First-principles data

With GGA-PBEsol, we obtain for SrHfF6 (space group R-3m, #166) a volume per atom of 14 Å³/atom. Experimentally, SrHfF6 (P21/c) has a volume of 15.94 Å³/atom (293 K, diffraction).
With DFT-LDA, we obtain for CSi9 (space group Imm2, #44) a volume per atom of 17 Å³/atom.
Calculations on Zr6Nb (space group R-3, #148) with HSE yield a volume per atom of 22 Å³/atom.
With MACE-MPA-0+D3(BJ) (machine-learned potential), we obtain for Ag2Zn2TeO6 (space group C2/m, #12) a volume per atom of 14 Å³/atom.
With PET-OMAD-S+D3(BJ) (machine-learned potential), we obtain for Te2Se (space group R3m, #160) a volume per atom of 27 Å³/atom.
With GGA-PBEsol, we obtain for HfFeIrAl (space group F-43m) a volume per atom of 14 Å³/atom.
With EAM (force field), we obtain for NiAl3 (space group Pmmm, #47) (remark: doubtful: it relaxed to a cell whose proportions differ from the given one's by over 8%) a volume per atom of 15 Å³/atom.
With MACE-MPA-0 (machine-learned potential), we obtain for AgAlS2 (space group R-3m, #166) (uniaxially strained by -2.4% along [1-100]) a volume per atom of 20 Å³/atom. Measurements on unstrained AgAlS2 (P3m1) find a volume of 18.14 Å³/atom (diffraction).
Calculations on ZnIn2SnN4 (space group I-4, #82) with mBEEF yield a volume per atom of 15 Å³/atom.
Calculations on TiZrSeTe3 (space group P3m1, #156) with r2SCAN+rVV10 yield a volume per atom of 28 Å³/atom.
With mBEEF, we obtain for KLi2SbSe2S2 (space group Fmm2) a volume per atom of 26 Å³/atom.
Calculations on Ti3Ni2PdGe3 (space group Amm2, #38) with PET-OMat-S (machine-learned potential) yield a volume per atom of 15 Å³/atom.
With GGA-PBEsol, we obtain for LiBS2 (space group I-42d, #122) a volume per atom of 14 Å³/atom.
Calculations on MoIrGe (space group Imma, #74) with r2SCAN+SOC yield a volume per atom of 15 Å³/atom.
Calculations on AuAg (space group Fd-3m, #227) with DFT-LDA yield a volume per atom of 16 Å³/atom.
Calculations on Cd3Ga3Bi3SeS2 (space group Cm, #8) with DFT-LDA yield a volume per atom of 28 Å³/atom.